Computed values

formula	space group	case	measured	functional	mean atomic volume [A^3/atom]
C18H14O2S2	#2	-	volume = 10.94 Å³/atom (293 K, diffraction)	rVV10	10.2
FeNi2Au	#166	-0.75% (0001) biaxial strain	-	CHGNet 0.3.0 (machine-learned potential)	13.2